DFT results

Formula & Symmetry & System & Functional & Result & experiment \\
\hline
cubic Ag3 Na1 Te4 Ti1 & P-43m & - & DFT-r2SCAN & enthalpy of formation -0.54 eV per atom & - \\
tetragonal Cu2 Sn4 V1 Zr1 & P4mm & with the lattice vectors of ZrVCu$_2$Ge$_4$ & DFT-PBEsol & average nearest-neighbor distance ⟨d$_{NN}$⟩ 2.554 Å; mean first-shell distance at the Sn site 2.698 Å & - \\
tetragonal As1 Mn1 Sr1 & P4/nmm & under 4.5 GPa & PBEsol+SOC & density of states within about 0.2 eV of the Fermi energy 0.459 states/eV per atom; largest local spin magnetic moment μ$_{spin}$ 1.893 μB; maximum absolute local orbital moment 0.024 μB & - \\
rhombohedral Al7 As6 P1 & R3m & (0001) plane strained biaxially by +2% & DFT-r2SCAN & cell volume per atom 23.2 Å³/atom & - \\
monoclinic Cu2 Hg1 S5 Sc2 & Cm & - & MACE-MPA-0 (machine-learned potential) & enthalpy of formation -0.92 eV per atom & - \\
cubic Ag3 Cr1 Te4 & P-43m & - & TASK & magnetization M 0.14 μB per atom & - \\
1T-hafnium(IV) selenide & P-3m1 & ε = +3% along [0001], all other strain components zero & MN12-SX & computed lowest direct band-gap energy E$_{dir}$ 2.296 eV; direction-averaged hole mass m$_h$ (harmonic mean) 0.295 m₀ & unstrained HfSe2 (1T, P-3m1): smallest direct gap = 2.02 eV (reflectivity) \\
B2 PdIn & - & (111) biaxial strain, ε$_∥$ = +3%, ε$_⊥$ = 0 & WC & computed E$_g$ 0.00 eV & unstrained PdIn (B2, Pm-3m): band gap = 0 eV (a metal, no gap) \\
ZnPo & Fm-3m & - & DFT-PBEsol & density of states within about 0.2 eV of the Fermi energy 0.553 states/eV per atom; mean magnitude of the group velocity on the Fermi surface 7.791 10⁵ m/s; isotropic shear modulus μ (Hill approximation) 19.51 GPa; aggregate Young's modulus Y (VRH) 52.57 GPa; E − E$_{ZB}$ 164.5 meV/atom; isotropic Poisson ratio (VRH) 0.347 & - \\
rhombohedral Hg5 Mg1 S6 & R32 & - & SevenNet-l3i5 (machine-learned potential) & enthalpy of formation -0.27 eV per atom & - \\
orthorhombic Pt1 Ru1 W2 & Pmmm & - & DFT-PBEsol & isotropic aggregate V$_S$ 2.967 km s⁻¹; θ$_D$ from the mean sound velocity 400.9 K & - \\
orthorhombic Hg1 N1 Ta3 & Cmcm & - & DFT-PBEsol & enthalpy of formation -0.47 eV per atom & - \\
ErIrSi3 & I4mm & - & DFT-PBEsol & density of states within about 0.2 eV of the Fermi energy 1.609 states/eV per atom; spin polarisation in the vicinity of the Fermi level -84.62 %; largest local spin magnetic moment μ$_{spin}$ 2.471 μB & - \\
HfGa2-type TiAl$_2$ & - & - & DFT-PBEsol & density of states within about 0.4 eV of the Fermi energy 0.458 states/eV per atom & - \\
triclinic Ca4 N4 Ti1 & P-1 & uniaxially strained by -2% along [001] & MACE-MPA-0 (machine-learned potential) & elastic strain energy 1.218 meV/atom; σ (uniaxial, tension positive) -1.176 GPa & - \\
orthorhombic Co4 Ru1 Si5 & Cmmm & - & DFT-PBEsol & enthalpy of formation -0.54 eV per atom & - \\